Computed values

PBEsol+SOC run on Ce₂MoO₆ (space group I4̄2m, no. 121) finished: net magnetization = 0.21 Bohr magnetons per atom
MACE-MPA-0 (machine-learned potential) run on Cs4CrGeBr12 (space group R-3m) finished: elastic stiffness coefficient c44 = 4.38 GPa, Hill-averaged Poisson ratio = 0.278, longitudinal wave speed c_L in a polycrystal = 1.954 km/s, shear sound speed (polycrystalline) = 1.083 km/s, Debye temperature Θ_D from the average sound velocity = 107.0 K
rev-vdW-DF2 run on Nb3TeI7 (space group P3m1), -0.8% uniaxial strain along [11-20] finished: strain energy E_s = 0.577 meV per atom, uniaxial stress σ (positive in tension) = -0.658 GPa
PET-OMat-S (machine-learned potential) run on Ag₂AlTlS₄ (space group I4̄, no. 82) finished: bulk modulus = 54 GPa
DFT-PBEsol run on VMo₅N₃ (space group P3m1, no. 156) finished: N(E) within ~0.2 eV of E_F = 0.611 states/eV per atom, VRH shear modulus G = 97.79 GPa, Young's modulus (Voigt–Reuss–Hill average) = 265.9 GPa, elastic stiffness coefficient c11 = 431.6 GPa, elastic stiffness coefficient c12 = 256.8 GPa, elastic stiffness coefficient c13 = 244.8 GPa
optB88-vdW run on CsAgBr₂ (space group P4/nmm, no. 129) finished: atomic volume = 35.4 Å3/atom; vs measured: CsAgBr2 (Cmcm): volume = 33.86 Å³/atom (diffraction)
DFT-HSE06 run on Pb₃O₄ (red lead) (space group Pbam, no. 55), -0.5% (001) biaxial strain finished: cell length a = 7.107 angstrom, lattice parameter b = 9.895 angstrom, cell parameter along the c axis = 3.444 angstrom, ρ = 9.400 g/cm³, mean NN distance = 2.204 angstrom, shortest Pb–neighbor distance in the first coordination shell = 2.139 angstrom; vs measured: unstrained Pb3O4 (minium, P42/mbc): density = 9.07 g/cm³ (298 K)
DFT-PBEsol run on Co5RuAl6 (space group Cmmm) finished: formation energy = -0.63 eV per atom
DFT-r2SCAN run on Na₃InCl₆ (space group R3, no. 146), under an applied pressure of 3 GPa finished: atomic volume = 22.7 Å3/atom
AM05 run on Sr₄BiSbBr₂ (space group P2₁/m, no. 11) (remark: doubtful: it includes the strain energy of another functional's geometry) finished: formation energy = -1.52 eV per atom
DFT-r2SCAN run on C₆H₂₈N₆S₆Ge₂ (space group P1̄, no. 2) (remark: doubtful) finished: hole conductivity effective mass (directional harmonic mean) = 9.107 m_e
MACE-MPA-0 (machine-learned potential) run on Heusler TiCo₂Al (space group Fm3̄m, no. 225) finished: bulk modulus = 196 GPa
rev-vdW-DF2 run on Ag₂SnCl₆ (space group R3̄, no. 148), -1% (0001) biaxial strain finished: electron band mass = 0.52 m_e
PBEsol+SOC run on CoPt₂Pd₅ (space group I4/mmm, no. 139), opposite spins on successive (001) layers finished: net magnetization = 0.00 Bohr magnetons per atom
DFT-HSE06 run on VF3 (space group Pm-3m), spins parallel (remark: doubtful: the run may have ended in a false, metastable or unconverged electronic or spin state) finished: calculated band gap E_g = 1.93 eV
r2SCANh run on Zr4Au4AlGa3 (space group P-43m), +3% uniaxial strain along [001], other dimensions held finished: calculated band gap E_g = 1.10 eV
TPSS run on In2O3 (space group Pbcn) (remark: doubtful) finished: hole conductivity effective mass (directional harmonic mean) = 1.980 m_e
rVV10 run on C4H6AuF6N2P (space group Pa-3), -2% uniaxial strain along [110] finished: ρ = 3.092 g/cm³, mean NN distance = 1.345 angstrom, shortest P–neighbor distance in the first coordination shell = 1.647 angstrom, distance from phosphorus to the furthest atom in its first coordination sphere = 1.648 angstrom, avg. transverse strain ε_T = 0.766 %
HSE03 run on MoTa2W5 (space group Pm) finished: N(E) within ~0.2 eV of E_F = 0.276 states/eV per atom
rVV10 run on TiNi₂Zn (space group P4/mmm, no. 123) finished: atomic volume = 13.1 Å3/atom
DFT-PBEsol run on CsKNb₂O₆ (space group Amm2, no. 38) (remark: without LO-TO splitting) finished: ω_max(Γ) = 768 cm⁻¹
WC run on CsCl-type cobalt monosilicide, -1.6% uniaxial strain parallel to [001] finished: net magnetization = 0.24 Bohr magnetons per atom
PET-OMat-S+D3(BJ) (machine-learned potential) run on C4Cl6Ge2O4Ru (space group P21/c), at 4 GPa finished: atomic volume = 18.0 Å3/atom; vs measured: C4Cl6Ge2O4Ru (P21/c) at ambient pressure: volume = 22.58 Å³/atom (diffraction)
DFT-HSE06 run on SnC₆Si (space group Amm2, no. 38), +1% uniaxial strain parallel to [010] finished: calculated band gap E_g = 0.00 eV